In5GaTe3Se3 (Cm, no. 8) by vdW-DF-C09 -> computed band gap E_g 0.33 eV
Tl3VSe2S2 (Fmm2, no. 42) by GW (G0W0@PBE) -> computed band gap E_g 2.36 eV
LiGaO2 (lithium gallium oxide) (I4_1/amd, no. 141), (001) slab, 4.3 Å film by HSE06 -> computed band gap E_g 2.58 eV; vs experiment: bulk LiGaO2 (Pna21): band gap 5.2 eV
Cd2ZnTe3 (P3m1, no. 156) by HSE06@PBE -> computed band gap E_g 1.32 eV
Nb2GeSe (Imm2, no. 44), (100) slab, 3.4 Å film by PBE -> computed band gap E_g 0.00 eV
Zr12MnNiTe4 (P-62m) by PBE -> computed band gap E_g 0.00 eV
chalcopyrite silver indium diselenide, (110) slab, 4.4 Å film by HSE06 -> computed band gap E_g 2.74 eV; vs experiment: bulk AgInSe2 (chalcopyrite, I-42d): band gap 1.22 eV (13 K, optical absorption)
LaCuOS (lanthanum copper oxysulfide) (P4/nmm, no. 129) by HSE06 -> computed band gap E_g 2.91 eV; vs experiment: band gap 3.1 eV